Calculated properties

DFT (LDA) predicts that CGeSi4Sn2 (space group Cm) (+1.5% biaxial strain in the (001) plane) has a volume of 20 Å3/atom. GFN1-xTB (tight binding) predicts that B2NP (space group Cm) (+0.75% biaxial strain in the (001) plane) has a conduction-band effective mass of 0.78 mₑ. vdW-DF-cx predicts that BN (space group P-6m2) (+1.5% shear strain between [1-100] and [0001]) has an elastic strain energy of 0.052 meV per atom and a τ of 0.126 GPa. TPSS predicts that ZrTa (space group P4/mmm) has a density of states N(E) averaged over approximately EF ± 0.2 eV of 1.515 states/eV per atom and an avg. Fermi velocity vF of 4.239 10⁵ m/s. DFT (PBEsol) gives Pt4GeV (space group P-6m2) (+2.4% biaxial strain in the (0001) plane, other dimensions held) a density of states N(E) averaged over approximately EF ± 0.2 eV of 0.911 states/eV per atom, a DOS spin polarization near EF of 35.10 %, a largest local magnetic moment (spin contribution) of 1.172 μ_B, an elastic strain energy of 26.57 meV per atom and a ⟨σ∥⟩ (tension positive) of 11.54 GPa. DFT (PBEsol) gives CuPt-type GaInP2 (+0.5% uniaxial strain along [0001]) a ⟨ε⊥⟩ of -0.109 %. DFT (PBEsol) predicts that CGeSi2 (space group P3m1) (+3% biaxial strain in the (0001) plane) has a density of states N(E) averaged over approximately EF ± 0.4 eV of 0.160 states/eV per atom. MACE-MPA-0 (machine-learned potential) gives Ag2Au3Cu2In2 (space group P3m1) a volume of 18 Å3/atom. DFT (PBE) predicts that BiH2NbO6 (space group R-3) has a conduction-band effective mass of 0.86 mₑ. hybrid DFT (HSE06) predicts that a two-dimensional crystal of HfS2Se2Sn (+1.6% uniaxial strain in its plane, at right angles to a shortest lattice vector, other dimensions held) (remark: doubtful) has an electron affinity (EA) of 6.2 eV. HSE06@PBE gives CdO2Pb (space group P21/m) (on the lattice of CdSnO2) a calculated bandgap of 1.8 eV. DFT (LDA) predicts that CsTlCl3 (space group Fm-3m) (remark: doubtful: the gap is so narrow that the bands may be inverted) has a hole effective mass mh* harmonically averaged over directions of 0.469 mₑ. DFT (PBEsol) predicts that C2SiTi (space group P3m1) (+1.6% biaxial strain in the (11-20) plane, other dimensions held) (remark: doubtful: the k-points may have missed a band edge, or a crossing of bands) has a calculated min. direct gap of 1.081 eV. DFT (r2SCAN) gives GeSb2Se4 (space group R3m) (remark: doubtful: it includes the strain energy of another functional's geometry) a heat of formation of -0.2 eV per atom. GFN1-xTB (tight binding) predicts that S4WZr (space group P2/m) (at 1 GPa) (remark: doubtful: it relaxed to a cell whose proportions differ from the given one's by over 8%) has a calculated bandgap of 0.0 eV. DFT (PBEsol) predicts that cubic PbHfO3 (space group Pm-3m) (started as Pm-3m) has a volume of 14 Å3/atom. Experiment gives PbHfO3 (Pbam) a volume of 14.12 Å³/atom (diffraction). rVV10 predicts that tetragonal FeSi2 (remark: without LO-TO splitting) has a highest phonon wavenumber at q = 0 (without LO–TO splitting) of 533 cm^-1. TPSS gives IrSi2V (space group Pmc21) a calculated bandgap of 0.0 eV. DFT (PBEsol) predicts that GeSb4SnTe8 (space group Cm) (+1.2% biaxial strain in the (001) plane) has a length of lattice vector a of 13.76 Å, a cell length b of 6.104 Å, a lattice parameter c of 12.16 Å, a density of 6.159 g/cm3, a mean nearest-neighbour distance of 2.882 Å and a minimum first-shell distance around Sn of 2.890 Å. DFT (LDA) predicts that Ta2Nb2AsBi3 (space group C2) (+1% biaxial strain in the (001) plane) has a length of lattice vector a of 5.270 Å, a cell length b of 12.33 Å, a lattice parameter c of 5.184 Å, a density of 12.32 g/cm3, a mean nearest-neighbour distance of 2.719 Å and a minimum first-shell distance around Bi of 2.780 Å. DFT (PBE) predicts that NiCu3Al4 (space group Pmmm) (+3.6% uniaxial strain along [100], other dimensions held) (remark: doubtful: the k-mesh, or the interpolation on it, may be too coarse) has a density of states N(E) averaged over approximately EF ± 0.2 eV of 0.219 states/eV per atom. DFT (PBEsol) gives HgMgTe3Zn (space group Cm) a calculated bandgap of 0.8 eV. DFT (PBEsol) predicts that ZnTlGaO4 (space group R3m) (+2.25% biaxial strain in the (10-10) plane) has an elastic strain energy of 7.310 meV per atom and a ⟨σ∥⟩ (tension positive) of 4.373 GPa. DFT (PBE) predicts that gray antimony (Sb) (-3% biaxial strain in the (10-10) plane, other dimensions held) (remark: doubtful) has a density of states N(E) averaged over approximately EF ± 0.2 eV of 0.090 states/eV per atom.